With PBEsol, we obtain for tetragonal CaSn₄Te₅ in I4/m, no. 87 (temperature: 300) a largest principal value of the PBEsol BTE lattice thermal conductivity tensor at 300 K of 2.87 W/mK, a PBEsol-BTE mean phonon thermal conductivity at 300 K neglecting phonon-isotope scattering of 2.31 W/mK, a relative contribution of four-phonon processes to the scattering of heat-carrying modes at 300 K, from the Boltzmann transport equation with the PBEsol functional of 20.7 %, a PBEsol BTE phonon MFP at 50% thermal conductivity accumulation at 300 K of 9.3 nm, a phonon thermal conductivity in the a direction at 300 K from the BTE with PBEsol force constants of 2.00 W/mK and a PBEsol phonon thermal conductivity in the b direction at 300 K from Boltzmann transport theory of 2.00 W/mK.

Calculations on NaLi4F5 in R-3m with r2SCAN, Reuss's bound at 300 K yield a r2SCAN Reuss-averaged bulk modulus at 300 K of 60.1 GPa.

Experiment gives Li2Te (Fm-3m) a formation enthalpy of -85 kcal/mol (298 K). Calculations on orthorhombic lithium telluride (Li₂Te) in Pnma, no. 62 with HSE06 yield a formation energy of -1.1 eV/atom.

In the lab, SrSi2 (P4332) shows a volume of 23.04 Å³/atom (diffraction). Calculations on SrSi2 in P-3m1 with r2SCAN+rVV10 yield a mean atomic volume of 23 Å³ per atom.

Calculations on tetragonal Hf₃ZrO₈ in I-42m, no. 121 with r2SCAN yield a largest eigenvalue of κ_lat (r2SCAN, phonon BTE, T = 300 K) of 3.27 W/mK and a ratio of lattice thermal conductivity to coefficient of linear thermal expansion at 300 K (r2SCAN) of 0.26 MW/m.

With Boltzmann equation in r2SCAN, we obtain for rhombohedral IrBO₃ in R-3c, no. 167 (temperature: 300) an orientationally averaged κ_lat at 300 K from r2SCAN of 73.5 W/mK, a 300 K lattice thermal conductivity (LTC) in the lowest-κ direction from r2SCAN Boltzmann transport calculations of 68.92 W/mK, a max-to-min anisotropy ratio of the phonon thermal conductivity at 300 K from r²SCAN BTE calculations of 1.10, an average phonon broadening relative to mode frequency at 300 K from the BTE with the r2SCAN functional of 0.54 % and a relative coherence contribution to the lattice thermal conductivity at 300 K (BTE, r2SCAN) of 0.48 %.

Calculations on monoclinic Bi₅In₂O₁₂ in C2/m, no. 12 with r2SCAN yield a net transport spin polarization along the majority-spin direction of 0.00 %, a minimum directional plasma frequency of 0.38 eV, a maximum directional plasma frequency ωp,max of 2.14 eV, a ρλ figure of merit of 50.0 10⁻¹⁶ Ω m², a minimum ρλ over the transport axes of 21.2 10⁻¹⁶ Ω m² and a resistivity–mean free path product along the least favorable axis of 453.6 10⁻¹⁶ Ω m².

Calculations on K2BaMo2O8 in R3m (gap: G0W0) with the Bethe-Salpeter equation (on r2SCAN's bands) yield a S1 exciton binding energy (BSE) of 2.630 eV, an E(first bright exciton) − E(S1) of 425 meV, an energy of the first non-dark singlet exciton relative to the lowest singlet of 138 meV, a total oscillator strength f_tot of the first bright exciton of 0.23 per nm³, a first bright exciton's oscillator strength in its most strongly absorbed polarisation of 0.3 per nm³ and an E(S1) − E(T1) of 434.8 meV.

Calculations on monoclinic CaBeP₂ in P2₁/m, no. 11 (nonmagnetic calculation) with r2SCAN yield a mean atomic volume of 17 Å³ per atom.

With G0W0 from r2SCAN, we obtain for trigonal InSb₂O₆ in P-31m, no. 162 a quasiparticle band narrowing at the Fermi energy (G₀W₀ on top of r²SCAN) of -6 %, an occupied bandwidth from G₀W₀ on top of r²SCAN of 3.49 eV and a G0W0 quasiparticle weight at the Fermi level (r2SCAN starting point) of 0.64.

With r2SCAN, we obtain for the (210) surface of fluorite-type CuAl2 in Fm-3m a vacuum work function of 4.3 eV.

With r2SCAN, we obtain for the trigonal BiSnTe₄ (01-13) surface in P-3m1, no. 164 a surface energy σ of 0.3 J m⁻².

Calculations on rhombohedral CoRu₃Sb₉Te₃ in R3, no. 146 with r2SCAN yield a bulk modulus B of 95 GPa.

Calculations on orthorhombic Ho₂NiGe₆ in Amm2, no. 38 with r2SCAN yield a rigidity modulus of 64 GPa and an elastic modulus of 157 GPa.

With r2SCAN, we obtain for rhombohedral ZnIn₂Se₃ in R3m, no. 160 a ρ_calc of 5.22 g/cc, an energy above the convex hull of competing phases of 74 meV per atom and an atomization energy per atom of 2.97 eV/atom.

Calculations on orthorhombic InAlF₄ in Pnma, no. 62 with an optimally tuned hybrid (PBE-based, with a spin-orbit correction) yield a theoretical optimally tuned hybrid-functional separation between the lowest direct gap and the fundamental gap of 0.61 eV.

Calculations on rhombohedral Mg₄VO₅ in R-3m, no. 166 with r2SCAN+U yield a highest magnetic moment on any atom of 2.18 μB, a Js of 0.00 T and an E(lowest non-FM order) − E(FM) of -318 meV per magnetic atom.

With r2SCAN, we obtain for the hexagonal ScOsGe (20-21) surface in P-62m, no. 189 a surface energy σ of 2.0 J m⁻².

Calculations on rhombohedral GaAl₆Sb₇ in R3m, no. 160 with r2SCAN yield a mean atomic volume of 29 Å³ per atom.

With r2SCAN, we obtain for rhombohedral TiVOs₆B₁₆ in R3m, no. 160 a net magnetization of 0.0 Bohr magnetons per atom.

With r2SCAN, we obtain for monoclinic CaPt₃O₆ in C2/m, no. 12 a largest eigenvalue of κ_lat (r2SCAN, phonon BTE, T = 300 K) of 27.09 W/mK and a ratio of lattice thermal conductivity to coefficient of linear thermal expansion at 300 K (r2SCAN) of 2.84 MW/m.

Calculations on orthorhombic Rb₂Li₂Mg₃H₃F₇ in Immm, no. 71 with r2SCAN+rVV10 yield a net magnetization of 0.0 Bohr magnetons per atom.

Calculations on a (010)-oriented surface of orthorhombic sodium cuprate(III) (NaCuO₂) in Cmcm, no. 63 with r2SCAN+U yield a surface energy σ of 0.5 J m⁻².

In the lab, MgAl2O4 (spinel, Fd-3m) shows a mean surface energy of 1.8 J/m² (surface enthalpy, derived indirectly, oxide melt solution calorimetry). Calculations on a (11-20)-oriented surface of rhombohedral magnesium aluminum oxide (MgAl₂O₄) in R-3, no. 148 with r2SCAN yield a surface energy σ of 1.5 J m⁻².

Calculations on the (100) surface of Ti3Cu in Pm-3n with PBEsol yield a surface energy σ of 2.3 J m⁻².

Calculations on the monoclinic yttrium oxytungstate (013) surface with r2SCAN+rVV10 (remark: may be polar) yield a surface energy σ of 1.4 J m⁻².

Calculations on rhombohedral Li₂Be₂S₃ in R-3m, no. 166 with MPB, on r2SCAN with the gap of HSE06 yield a shortest wavelength with anomalous dispersion in a waveguide of 689 nm.

Calculations on trigonal ScAl₁₃N₁₄ in P3, no. 143 with a fit to the RPA's screening (on r2SCAN's bands) yield a range-separation parameter μ of 1.38 Å⁻¹.

Calculations on Cu6AlSi in P-6m2 (spin-orbit: if heavy) with r2SCAN yield a line resistivity at 8 nm linewidth and 300 K (square cross-section, r2SCAN with any spin-orbit coupling correction) of 12.6 μΩ cm.

With HSE06, we obtain for tetragonal CuHgZnInTe₄ in I-4, no. 82 a theoretical Eg^dir of 0.99 eV.

With r2SCAN+rVV10, we obtain for trigonal Mg₂Ga₂WO₄(OH)₂Se₂ in P3m1, no. 156 a net magnetization of 0.0 Bohr magnetons per atom.

As measured, NbO2 (I41/a) has a band gap of 0.88 eV. Calculations on monoclinic niobium dioxide (NbO₂) in P2₁/c, no. 14 with r2SCAN yield a theoretical bandgap energy of 0.4 eV.